First-principles data

DFT (PBEsol) predicts that MgHgZn3S5 in R3m has a formation energy of -0.8 eV atom⁻¹.
DFT (PBEsol) predicts that HfSnSi2O8 in Immm has a formation energy of -2.6 eV atom⁻¹.
MACE-MPA-0 (machine-learned potential) gives ZrTiNbN3 in Imm2 a formation energy of -1.5 eV atom⁻¹.
DFT (PBEsol) gives MgCr2Se4 in Fd-3m a formation energy of -0.7 eV atom⁻¹.
DFT (r2SCAN) predicts that In4GaP5 in R3m (remark: doubtful: it includes the strain energy of another functional's geometry) has a formation energy of -0.4 eV atom⁻¹.
DFT (PBEsol) predicts that Pb4Sn4S4TeSe3 in R3m has a formation energy of -0.5 eV atom⁻¹.
DFT (LDA) predicts that NbVO5 in Cc (remark: doubtful: it includes the strain energy of another functional's geometry) has a formation energy of -2.8 eV atom⁻¹.
PET-MAD-S 1.6 (machine-learned potential) predicts that SnSi3GeC3 in Cm has a formation energy of 0.3 eV atom⁻¹.
DFT (PBE) gives Si4SnGe3 in Fmm2 a formation energy of 0.1 eV atom⁻¹.
RPBE gives Li4H4SeSO10 in P1 (remark: doubtful: it includes the strain energy of another functional's geometry) a formation energy of -1.4 eV atom⁻¹.
DFT (PBE) predicts that PdNiGe2 in Pmn21 (remark: doubtful: it includes the strain energy of another functional's geometry) has a formation energy of -0.3 eV atom⁻¹.
DFT (r2SCAN) predicts that galena (PbS) in Fm-3m (remark: doubtful: it includes the strain energy of another functional's geometry) has a formation energy of -0.7 eV atom⁻¹. Experimentally, it has a formation enthalpy of -98.32 kJ/mol (single crystal, 298.15 K).
PBE+D3(BJ) predicts that an isolated sheet of epsilon-InSe (1 monolayer) has a formation energy of -0.4 eV atom⁻¹.
LAK predicts that SrCaTi2O6 in Fm-3m has a formation energy of -3.5 eV atom⁻¹.
RPBE predicts that Ti2NbVSi8 in Pmm2 (remark: doubtful: it includes the strain energy of another functional's geometry) has a formation energy of -0.4 eV atom⁻¹.
PET-OMAD-S+D3(BJ) (machine-learned potential) gives an isolated sheet of In2GaSe2S in Cm (1 monolayer) a formation energy of -0.4 eV atom⁻¹.
DFT (LDA) gives RuNiSi4 in C2/m (remark: doubtful: it includes the strain energy of another functional's geometry) a formation energy of -0.4 eV atom⁻¹.
MACE-MPA-0+D3(BJ) (machine-learned potential) predicts that LaLu5Al2O12 in Cm has a formation energy of -3.7 eV atom⁻¹.
DFT (LDA) predicts that Sn2Pb2Si4C5Ge3 in Pm (remark: doubtful: it includes the strain energy of another functional's geometry) has a formation energy of 0.6 eV atom⁻¹.
DFT (PBE) gives In3AlO6 in R3 a formation energy of -1.9 eV atom⁻¹.
PET-OMAD-S (machine-learned potential) gives AlB3P2As2 in R3m a formation energy of -0.1 eV atom⁻¹.
PET-OMAD-S (machine-learned potential) predicts that GaAlN2 in Cm has a formation energy of -1.0 eV atom⁻¹.
DFT (PBEsol) predicts that L10 TiAl (remark: doubtful: it includes the strain energy of another functional's geometry) has a formation energy of -0.4 eV atom⁻¹. In experiments on it, the formation enthalpy is -72.7 kJ/mol.
DFT (LDA) predicts that Y4Ga3AlN8 in Pm has a formation energy of -1.3 eV atom⁻¹.